Simulation summary

Calculations on B2 CaTl with PBEsol yield a density of states within about 0.2 eV of the Fermi level of 0.492 states/eV per atom, a mean Fermi velocity of 9.083 10⁵ m/s, a shear modulus (Hill average) of 19.70 GPa, a Young's modulus (Hill average) of 50.10 GPa, an elastic constant C11 of 49.30 GPa and an elastic constant C12 of 30.20 GPa.

Calculations on HfZr2CN2 in P-3m1 with PET-OMat-S (machine-learned potential) (remark: without LO-TO splitting) yield a highest zone-center phonon of 589 cm-1.

With PBEsol on HSE06 bands+SOC, we obtain for TiSiC₂ in P4̄m2, tetragonal an electron mobility at 300 K (mean over directions) of 235.9 cm²/(V s), an electron mobility at 300 K (in the basal plane) of 290.0 cm²/(V s), an electron mobility at 300 K (along c) of 127.8 cm²/(V s), an electron mobility at 300 K (in the strained plane, on average) of 208.9 cm²/(V s), an electron mobility at 300 K (normal to the strained plane) of 290.0 cm²/(V s) and a hole mobility at 300 K (mean over directions) of 241.4 cm²/(V s).

With PBEsol, we obtain for half-Heusler LiMgP in F4̄3m, cubic (remark: without LO-TO splitting) a highest zone-center phonon of 352 cm-1.

Calculations on Ca2PI in R-3m with PBEsol yield an elastic constant C33 of 56.97 GPa, an elastic constant C44 of 20.97 GPa, a Poisson's ratio (Hill average) of 0.240, a longitudinal speed of sound in a polycrystal of 4.427 km/s, a transverse speed of sound in a polycrystal of 2.591 km/s and an elastic Debye temperature of 279.6 K.

Calculations on sodium (Na) in Im3̄m, cubic with LDA yield a density of states within about 0.2 eV of the Fermi level of 0.436 states/eV per atom, a mean Fermi velocity of 10.87 10⁵ m/s, a shear modulus (Hill average) of 3.13 GPa, a Young's modulus (Hill average) of 8.44 GPa, an elastic constant C11 of 10.29 GPa and an elastic constant C12 of 8.70 GPa. In the lab, it shows a shear modulus of 2.53 GPa (bcc, 298 K), a Young's modulus of 6.8 GPa (bcc, 298 K), a C11 of 7.3 GPa (cubic, single crystal, 298 K, adiabatic) and a C12 of 6.2 GPa (300 K).

With PET-OMat-S (machine-learned potential), we obtain for lithium calcium germanate (Li₂CaGeO₄) in I4̄2m, tetragonal ((001) biaxial strain, ε = +3%) an energy relative to the unstrained cell of 7.898 meV/atom and a mean in-plane stress, positive in tension of 3.963 GPa.

With r2SCAN, we obtain for C15 LaMg₂ in Fd3̄m, cubic a Poisson's ratio (Hill average) of 0.257, a longitudinal speed of sound in a polycrystal of 4.241 km/s, a transverse speed of sound in a polycrystal of 2.424 km/s and an elastic Debye temperature of 263.0 K.

Calculations on zincblende zinc telluride (at a pressure of 1.5 GPa) with LAK yield a volume of 29.4 Å³/atom. Experiment gives ZnTe (F-43m) at ambient pressure a volume of 28.08 Å³/atom (diffraction).

With r2SCAN, we obtain for potassium tantalate (KTaO₃) in Pm3̄m, cubic (under uniaxial strain of -4.5% in the [001] direction) a volume of 12.4 Å³/atom. Experimentally, unstrained KTaO3 (Pm-3m) has a volume of 12.69 Å³/atom (298 K, diffraction).

Calculations on KLiTe in P4/nmm, tetragonal with PBEsol yield a volume of 29.1 Å³/atom. Experiment gives it a volume of 30.12 Å³/atom (diffraction).

With PBEsol, we obtain for Li4I3Br in Pm-3m a hole mass (harmonic mean over directions) of 0.815 m_e, a shear modulus (Hill average) of 15.51 GPa, a Young's modulus (Hill average) of 38.17 GPa, a highest zone-centre vibration of the computed cell of 209.7 cm⁻¹, a Poisson's ratio (Hill average) of 0.231 and a longitudinal speed of sound in a polycrystal of 3.266 km/s.

With PET-OMat-S (machine-learned potential), we obtain for CaCu5-type LaCu5 in P6/mmm a volume of 15.9 Å³/atom.

Calculations on HfZrN₂ in P4/mmm, tetragonal with PBE yield a volume of 11.9 Å³/atom.

With r2SCAN, we obtain for NaIn2 in Fd-3m a lowest optical phonon at the zone centre (negative if imaginary) of 33.32 cm⁻¹, an electron-phonon coupling constant λ of 1.232 and an electrons' mean free path at 300 K of 4.278 nm.

Calculations on titanium (Ti) in Fm3̄m, cubic ((111) biaxial strain, ε = +1.6%) with PBE yield a volume of 17.8 Å³/atom. Experimentally, unstrained Ti (P63/mmc) has a volume of 17.64 Å³/atom (diffraction).

Calculations on CsCl-type TiRu (at a pressure of 3 GPa) with PBEsol yield a density of states within about 0.2 eV of the Fermi level of 0.253 states/eV per atom, a mean Fermi velocity of 7.455 10⁵ m/s, a Drude plasma energy (mean over directions) of 5.061 eV and a resistivity times mean free path, ρλ (mean over directions) of 14.17 10⁻¹⁶ Ω m².

Calculations on inverse perovskite Ba₃PbO with PBE yield a formation energy of -1.36 eV/atom.

Calculations on antifluorite potassium sulfide (at a pressure of 1.5 GPa) with HSE06@PBE yield a computed smallest direct gap of 3.865 eV.

With PBEsol, we obtain for tetragonal lithium indium oxide ((001) biaxial strain, ε = +2%) an energy relative to the unstrained cell of 5.515 meV/atom and a mean in-plane stress, positive in tension of 4.098 GPa.

With PBEsol, we obtain for ZnO in F-43m (+1% biaxial strain in the (111) plane) a lattice constant a of 4.568 Å, a density of 5.674 g/cm³, a mean distance to the nearest neighbour of 1.976 Å, a shortest distance from Zn to its first shell of neighbours of 1.976 Å, a longest distance from Zn to its first shell of neighbours of 1.978 Å and a strain normal to the (111) plane of -0.903 %. In experiments on unstrained ZnO (zinc-blende, F-43m), a = 4.47 Å. In experiments on unstrained ZnO (zincite, P63mc), the density is 5.68 g/cm³ (from specific gravity).

With PBEsol, we obtain for pyrite-type silicon diphosphide (remark: without LO-TO splitting) a highest zone-center phonon of 475 cm-1. Experimentally, SiP2 (Pa-3) has a highest zone-centre phonon of 485 cm⁻¹ (Raman scattering).

With PBEsol, we obtain for InB₂N₃ in P3m1, trigonal (remark: doubtful) a thermal expansion coefficient along the c axis at 300 K of -0.269 10⁻⁶/K.

Calculations on W2BSi in P-6m2 with r2SCAN yield an elastic constant C13 of 198.7 GPa, an elastic constant C33 of 501.5 GPa, an elastic constant C44 of 204.0 GPa, a Drude plasma energy (mean over directions) of 4.686 eV, a Drude plasma energy (in the basal plane) of 4.149 eV and a Drude plasma energy (along c) of 5.606 eV.

With PBEsol, we obtain for cubic BAs in F-43m (+1.2% biaxial strain in the (001) plane) a hole mass (harmonic mean over directions) of 0.222 m_e, a shear modulus (Hill average) of 124.5 GPa, a Young's modulus (Hill average) of 283.6 GPa, an energy relative to the unstrained cell of 3.645 meV/atom and a mean in-plane stress, positive in tension of 3.575 GPa. Measurements on unstrained BAs (cubic, F-43m) find a shear modulus of 128 GPa and a Young's modulus of 388 GPa (single crystal).

Calculations on CsCl-type IrAl ((001) biaxial strain, ε = -0.5%) with optB86b-vdW yield a Drude plasma energy (mean over directions) of 4.334 eV, a Drude plasma energy (in the basal plane) of 4.259 eV, a Drude plasma energy (along c) of 4.480 eV, a resistivity times mean free path, ρλ (mean over directions) of 23.45 10⁻¹⁶ Ω m², a resistivity times mean free path, ρλ (in the basal plane) of 25.52 10⁻¹⁶ Ω m² and a resistivity times mean free path, ρλ (along c) of 20.18 10⁻¹⁶ Ω m².

Calculations on rocksalt lithium chloride in Fm3̄m, cubic ((001) biaxial strain, ε = +3.6%) with r2SCAN yield an electron effective mass of 0.46 m_e.

With PBEsol, we obtain for MgHgSe₂ in P3m1, trigonal a formation energy of -0.69 eV/atom.

Calculations on LaGa₂ in P6/mmm, hexagonal with PET-OMAD-S (machine-learned potential) (remark: without LO-TO splitting) yield a highest zone-center phonon of 239 cm-1.

With PBE0@PBE, we obtain for antiperovskite Ca₃NSb ((111) biaxial strain, ε = -2%) a computed smallest direct gap of 1.887 eV.

Calculations on CaNi2As2 in I4/mmm with PET-OMAD-S (machine-learned potential) (remark: without LO-TO splitting) yield a highest zone-center phonon of 247 cm-1.

With PBEsol, we obtain for InAlN₂ in P3m1, trigonal a density of 5.458 g/cm³, a mean distance to the nearest neighbour of 1.954 Å, a lattice constant a of 3.307 Å, a lattice constant c of 5.454 Å and a mean distance from the In site to its 4 nearest neighbours of 2.117 Å.